When InS (space group Pnnm) is calculated with HSE, the theoretical band gap is 2.20 eV. Experimentally, it has a band gap of 1.9 eV (single crystal, 300 K, optical measurements).

When InNZr2 MAX phase is calculated with r²SCAN, the density is 7.40 g/cm³, the energy above competing phases is -18 meV/atom and the states at Fermi level is 0.40 per eV per atom. In the lab, it shows a density of 7.53 g/cm³ (theoretical density from lattice parameters).

When CdS5Zn4 (space group P3m1) is calculated with r²SCAN, the lattice thermal conductivity along a at 300 K by the Boltzmann equation in r2SCAN is 13.09 W/(m K), the lattice thermal conductivity along b at 300 K by the Boltzmann equation in r2SCAN is 13.09 W/(m K), the lattice thermal conductivity along c at 300 K by the Boltzmann equation in r2SCAN is 7.30 W/(m K), the free path beyond which half of the heat is carried at 300 K by the Boltzmann equation in r2SCAN is 143.5 nm, the mean lattice thermal conductivity with one isotope of each element at 300 K by the Boltzmann equation in r2SCAN is 11.79 W/(m K) and the share of the heat-carrying phonons' scattering that is by four-phonon collisions at 300 K by the Boltzmann equation in r2SCAN is 20.2 %.

We ran r²SCAN on palladosilicide (Pd2Si) and found that its formation energy is -0.68 eV/atom. Measurements on Pd2Si (P-62m) find a formation enthalpy of -240 kJ/mol (298 K).

We ran G0W0 from HSE06 with spin-orbit coupling on tellurantimony (Sb2Te3) (start: HSE06) and found that its margin of the class by G0W0 is 0.15 eV and its inversion energy by G0W0 (negative if inverted) is -0.15 eV.

When HfSBr (space group R3m) is calculated with r2SCAN+rVV10, for the best-conducting or the mean polarisation, the photon energy at which transitions between bands give an ε2 of 1 for the best-conducting or the mean polarisation is 1.72 eV and the energy of the lowest plasmon for the best-conducting or the mean polarisation is 0.69 eV.

When Mn2O5V (space group C2/m) (temperature: 300) is calculated with Boltzmann equation in the hybrid HSE06 (remark: without scattering by spins), the mean lattice thermal conductivity at 300 K by the Boltzmann equation in HSE06 is 2.21 W/(m K), the lattice thermal conductivity in HSE06 at 300 K in the worst direction is 1.40 W/(m K) and the ratio of the lattice thermal conductivity in HSE06 at 300 K in the best direction to that in the worst is 1.93.

When the (40-3) facet of Ga4O8Si (space group C2/m) is calculated with r²SCAN, the surface energy is 1.16 J/m2.